Calculated properties

monoclinic Ba₂CuNiO₄ [C2/m], (001)-plane biaxial strain: -3%, cell clamped out of plane | r2SCAN | magnetic moment 0.12 μB/atom
Tl2MnSnSe4 [I-42m] | HSE06 | magnetic moment 0.00 μB/atom
trigonal Ti₂Ru [P3̄m1] | HSE06 | magnetic moment 0.49 μB/atom
tetragonal FeInAl₂ [I4/mmm] | r2SCAN | magnetic moment 0.69 μB/atom
tetragonal FeCo₂PdN [P4/mmm], +3.38% [110]/[001] shear strain | HSE06 | magnetic moment 1.42 μB/atom
NbNi3 [Pm-3m] | PBEsol | magnetic moment 0.11 μB/atom
monoclinic LuScTiCo₃ [C2/m] | r2SCAN (remark: doubtful) | magnetic moment 0.24 μB/atom
tetragonal FeRh₃Al₂ [P4/mmm], ε = +3% along [100], all other strain components zero | HSE06 | magnetic moment 0.76 μB/atom
tetragonal IrCo₂AlGa₂ [I4mm] | LDA | magnetic moment 0.03 μB/atom
cubic Fe₃Ge [Fm3̄m] | PBEsol | magnetic moment 1.28 μB/atom [experiment: saturation moment per atom = 1.323 μB (saturation magnetisation)]
orthorhombic Mn₄Fe₂Si₃Ge₃ [Imm2] | N12 | magnetic moment 0.85 μB/atom
monoclinic Ta₁₀CoIr [C2/m] | rev-vdW-DF2 | magnetic moment 0.05 μB/atom
CoCu3 [R-3m] | r2SCAN | magnetic moment 0.47 μB/atom
monoclinic Fe₂Pt₃Ni [C2/m] | SOGGA11 | magnetic moment 1.29 μB/atom
triclinic MoN₂F₄ [P1̄], +1.6% axial strain in the [100] direction | rMS-RPBEl | magnetic moment 0.29 μB/atom
rhombohedral InFeB₂O₆ [R3̄] | ωB97X (remark: not the ground state) | magnetic moment 0.50 μB/atom
orthorhombic Sc₂TiSe₄ [Cmmm], constrained to the Sc₂HfSe₄ lattice | HSE06 | magnetic moment 0.19 μB/atom
monoclinic CoPt₃ [C2/m], under biaxial strain of +2.4% in the (001) plane | mBEEF | magnetic moment 0.75 μB/atom [experiment: unstrained Co0.25Pt0.75 (Pm-3m): saturation moment per atom = 0.61 μB]
orthorhombic Fe₂Co [Cmmm] | vdW-DF2 | magnetic moment 2.29 μB/atom
MgSc3Mn2 [P4/mmm], on the lattice of MgSc3Ru2 | r2SCAN | magnetic moment 0.94 μB/atom
tetragonal MnCo₅Pt₂ [I4/mmm] | AM05 | magnetic moment 1.58 μB/atom
AlCoRhNi [Pmmm] | HSE06 (remark: doubtful: it relaxed to a cell whose proportions differ from the given one's by over 8%) | magnetic moment 0.72 μB/atom
cubic YCo₄Ga [F4̄3m], ε = -3% along [001], all other strain components zero | PBEsol | magnetic moment 0.62 μB/atom [experiment: unstrained YCo4Ga (alloy, P6/mmm): saturation moment per atom = 0.7167 μB (4 K, magnetisation to 9 T)]
SmOsGe3 [I4mm] | HSE06 | magnetic moment 1.13 μB/atom